marcasite-type OsSb2 by BLYP → volume 23.5 Å³ per atom; vs experiment: volume 21.24 Å³/atom (298 K, diffraction)
hexagonal Fe2 Mo3 O8 in No. 186 by DFT (PBE) → spin moment of Fe 3.33 μB, spin moment of Mo 0.07 μB; vs experiment: ordered moment 4.61 μB (hexagonal polar, for Fe, 1.7 K, neutron powder diffraction)
zinc-blende BSb by DFT (PBEsol) → volume 17.8 Å³ per atom
monoclinic Mo2 S3 in No. 11 by BEEF-vdW → formation energy -0.68 eV per atom; vs experiment: formation enthalpy -407.1 kJ/mol (monoclinic, 298 K)
half-Heusler HfPdSn in No. 216 by DFT (PBEsol) → formation energy -0.75 eV per atom
cubic Eu1 O1 in No. 225 by B3LYP → bulk modulus 89 GPa; vs experiment: bulk modulus 118 GPa (high-pressure compression)
γ-WO3 by r²SCANh → calculated least direct gap 2.82 eV; vs experiment: smallest direct gap 3.5 eV (direct optical gap, photoelectrochemical)
hexagonal Be in No. 194 by vdW-DF3-opt2 → volume 7.8 Å³ per atom; vs experiment: volume 8.11 Å³/atom (diffraction)